Calculated properties

Calculations on monoclinic In$_5$AlSb$_6$ [Cm] with DFT (r2SCAN) yield a volume of 34 Å³/atom. Calculations on LiBaGaP2 [I-4m2] with PBE+D3 yield an electron effective mass of 0.32 m_e. Calculations on cubic Bi$_3$AlN$_4$ [P$\bar{4}$3m] with LDA (VWN) yield a calculated band gap of 0.0 eV. With GW (G₀W₀@PBE), we obtain for hexagonal In$_2$GaAlO$_6$ [P$\bar{6}$m2] a calculated smallest direct gap of 3.787 eV. Experiment gives Co (Fm-3m) a Young's modulus of 199.7 GPa (β (fcc), 298 K) and a C11 of 225 GPa (298 K). Experiment gives Co (P63/mmc) a shear modulus of 76.8 GPa (single crystal, Voigt-Reuss average of measured single-crystal constants). With PW91, we obtain for cubic Co [Fm$\bar{3}$m] a density of states within about 0.2 eV of the Fermi level of 1.160 states/eV per atom, a mean Fermi velocity of 3.787 10⁵ m/s, a spin polarisation near the Fermi level of -73.91 %, a shear modulus (Hill average) of 100.2 GPa, a Young's modulus (Hill average) of 262.6 GPa and an elastic constant C11 of 302.0 GPa. With r²SCAN+D3(BJ)-ATM, we obtain for Sr2HfSiO6 [Fm-3m] a static dielectric constant of 21. Calculations on orthorhombic CdSbSnBr [Pmmn] with DFT (r2SCAN) yield a density of states within about 0.2 eV of the Fermi level of 0.243 states/eV per atom. Calculations on K2BrI [P4/mmm] with DFT-PBE yield a lowest optical phonon at the zone centre (negative if imaginary) of 34.97 cm⁻¹. In the lab, CaSi (Cmcm) shows a formation enthalpy of -0.5141 eV/atom (powder, 298 K, Knudsen effusion mass spectrometry and microbalance). Calculations on hexagonal CaSi [P6$_3$/mmc] with PBE+D3(BJ) yield a formation energy of -0.1 eV/atom. Calculations on rhombohedral RbGeI$_3$ [R3m] with DFT (LDA) yield a hole mass (harmonic mean over directions) of 0.068 m_e, a shear modulus (Hill average) of 8.89 GPa, a Young's modulus (Hill average) of 22.77 GPa, an elastic constant C11 of 36.83 GPa, an elastic constant C12 of 12.22 GPa and an elastic constant C13 of 12.02 GPa. With MACE-MPA-0 (machine-learned potential), we obtain for Hf2ZrSiO8 [P2] a volume of 13 Å³/atom. With DFT (LDA), we obtain for TiWAlC [P63mc] a volume of 13 Å³/atom. With hybrid DFT (HSE06), we obtain for MgZrTiO5 [Amm2] (+3% shear strain between [100] and [010]) a calculated band gap of 4.7 eV. Calculations on AuGaSn [I4mm] with DFT-PBE yield a density of states within about 0.2 eV of the Fermi level of 0.431 states/eV per atom and a mean Fermi velocity of 10.64 10⁵ m/s. With DFT (r2SCAN), we obtain for hexagonal AgLi$_2$CuS$_2$ [P$\bar{6}$m2] (remark: doubtful: it includes the strain energy of another functional's geometry) a formation energy of -0.7 eV/atom. Calculations on a freestanding sheet of Cr$_2$I$_2$ClBr$_3$ (both in-plane lattice constants changed by +1%) with DFT (r2SCAN) yield a largest spin moment on one atom of 3.101 μB, an energy relative to the unstrained cell of 1.104 meV/atom and a mean in-plane stress, positive in tension of 0.421 N/m.